Calculations on perovskite KCuF3 (I4/mcm) with PBE+D3 (remark: the highest polar mode's) yield a TO phonon at Γ of 459 cm⁻¹.

With PET-OMATPES (a learned potential that was trained on r2SCAN), at its own relaxed structure and not DFT's, we obtain for cubic Laves phase TaCo2 a volume of 12.4 Å³/atom. Measurements on it find a volume of 12.59 Å³/atom (diffraction).

With OFR2, we obtain for wittichenite BiCu3S3 (remark: without LO-TO splitting) a highest zone-center phonon of 353 cm-1. As measured, BiCu3S3 (P212121) has a highest zone-centre phonon of 331 cm⁻¹ (film, Raman).

Calculations on Y5Si3 (P63/mcm) with rev-vdW-DF2 yield a lattice constant a of 8.418 Å and a lattice constant c of 6.331 Å. In experiments on Y5Si3 (P63/mcm), a = 8.403, c = 6.303 Å (Mn5Si3 type).

With PBE+U, we obtain for AgVO2(IO3)2 (Pccn) a formation energy of -1.07 eV/atom.

With r2SCANh, we obtain for LiSrAlF6 (P-31c) an isotropic shear modulus of 32.5 GPa, an isotropic Young's modulus of 83.8 GPa, an isotropic Poisson's ratio of 0.290, an elastic constant C11 of 107 GPa, an elastic constant C12 of 40.7 GPa and an elastic constant C13 of 49.3 GPa. As measured, it has a Young's modulus of 109 GPa (trigonal, 300 K).

With PBE+D3, we obtain for Cs (Fm-3m) a lattice constant a of 7.619 Å.

Calculations on Na2Be4(B2O5)(BO3)2 (P1) with HSEsol yield a lattice constant a of 8.782 Å, a lattice constant b of 12.693 Å, a lattice constant c of 15.142 Å, a cell angle α of 89.98 degrees, a cell angle β of 89.97 degrees and a cell angle γ of 69.68 degrees.

Calculations on ordered Ba0.5Sr0.5TiO3 (Fm-3m) with SCAN yield a formation energy of -3.46 eV/atom.

With rVV10, we obtain for half-Heusler HfNiSn a volume of 19.4 Å³/atom. Measurements on HfNiSn (F-43m) find a volume of 18.77 Å³/atom (diffraction).

Calculations on C15 ZrFe2 (Fd-3m) with revPBE+D3 yield an elastic constant C33 of 247 GPa, an elastic constant C44 of 92.4 GPa and an elastic constant C66 of 92.4 GPa.

Calculations on MoI2 (Cmce) with SCAN yield a lattice constant a of 16.487 Å, a lattice constant b of 12.771 Å and a lattice constant c of 12.745 Å. In the lab, it shows a = 15.803, b = 12.562, c = 12.562 Å (diffraction, on the paper's own axes).

With PBE+U, we obtain for beta-NaFeO2 (remark: in its own antiferromagnetic order) a magnetic moment of 0.00 μB/atom. Experimentally, NaFeO2 (R-3m) has a saturation moment per atom of 1.25 μB (in a saturating field, pulsed-field magnetization to 25 T).

Calculations on Bi2Ga4O9 (Pbam) with RPBE yield a bulk modulus of 78 GPa. Measurements on Bi2Ga4O9 (Pbam) find a bulk modulus of 102 GPa (synchrotron powder XRD in diamond anvil cell).

With BLYP, we obtain for K2PdSe10 (Pbam) (remark: it relaxed far from the starting structure) a lattice constant a of 10.323 Å, a lattice constant b of 17.399 Å and a lattice constant c of 11.806 Å.

With DFT-PBE, we obtain for In2Te3 (Imm2) a volume of 38.2 Å³/atom. When In2Te3 (F-43m) is measured, the volume is 35.18 Å³/atom (diffraction).